Ti2AgCu in P4mm, -0.75% biaxial strain in the (001) plane; PBE; computed E_g: 0.00 eV
ScInGa₂O₆ in No. 146, (0001) biaxial strain, ε = +1.5%; PBE; computed E_g: 2.43 eV
CdZn₂SSe₂ in No. 8; HSE06@PBE; computed E_g: 1.87 eV
cubic SrZrO₃; PBE; computed E_g: 3.33 eV
SrTaNO₂ in No. 12; PBEsol; computed E_g: 1.08 eV [observed: SrTaNO2 (perovskite, I4/mcm): optical gap = 2.1 eV (powder, from absorption onset wavelength, diffuse reflectance)]
SnMoS₄ in No. 187; PBE0@PBE; computed E_g: 1.18 eV
ordered NaTa₀.₅Nb₀.₅O₃ in No. 225; B3LYP; computed E_g: 3.54 eV
FeCoPtNi in No. 25; r2SCAN; computed E_g: 0.00 eV
ordered In₀.₅Ga₀.₅S in No. 187; PBE+D3; computed E_g: 0.98 eV
Ba₂PbSnO₆ in No. 123, (001) biaxial strain, ε = +0.5%; LDA; computed E_g: 0.00 eV
ordered TaWS₂.₅Se₁.₅ in No. 8, (100) biaxial strain, ε = +4.5%; optB88-vdW; computed E_g: 0.00 eV
A-La₂O₃, under biaxial strain of +1.5% in the (10-10) plane, other dimensions fixed; HSE06@PBE; computed E_g: 5.73 eV [observed: unstrained La2O3 (P-3m1): band gap = 6.0 eV (indirect, approximate)]
RuCoNiSi₆ in No. 156, (0001) biaxial strain, ε = +1.5%; PBE; computed E_g: 0.00 eV
GeSi₂O₆ in No. 5; HSE06@PBE; computed E_g: 6.49 eV
K₂RhF₆ in No. 164; HSE03; computed E_g: 1.76 eV
MgCdZnO₃ in No. 164, P-3m1-type order, 33% pairs of dissimilar atoms; PBEsol; computed E_g: 0.94 eV
GeSb₂Te₄ in No. 166, (0001) biaxial strain, ε = +1%; PBE; computed E_g: 0.00 eV
ordered PbSe₀.₅Te₀.₅ in No. 99; HSE06@PBE; computed E_g: 0.68 eV [observed: PbSe0.5Te0.5 (alloy, Fm-3m): band gap = 0.3 eV (300 K, optical gap)]
cubic perovskite PbSnO₃; PBE0; computed E_g: 3.49 eV [observed: PbSnO3 (Fd-3m): band gap = 2.8 eV (powder, UV-vis diffuse reflectance)]
GeHf₂O₆ in No. 5, (100) biaxial strain, ε = +1.2%; HSE06@PBE; computed E_g: 6.00 eV
Sr₂TiRuO₆ in No. 127, (001) biaxial strain, ε = +2%; WC; computed E_g: 0.00 eV
CsAlO₂ in No. 227; PBE; computed E_g: 4.29 eV
ordered MoSe₁.₅Te₀.₅ in No. 156, uniaxially strained by -0.5% along [11-20]; HSE06@PBE; computed E_g: 1.01 eV [observed: MoSe1.5Te0.5 (alloy, P63/mmc): optical gap = 1.42 eV (1 layer, photoluminescence peak)]
Cu₂Al₃ in No. 71, uniaxially strained by +1.6% along [100]; PW91; computed E_g: 0.00 eV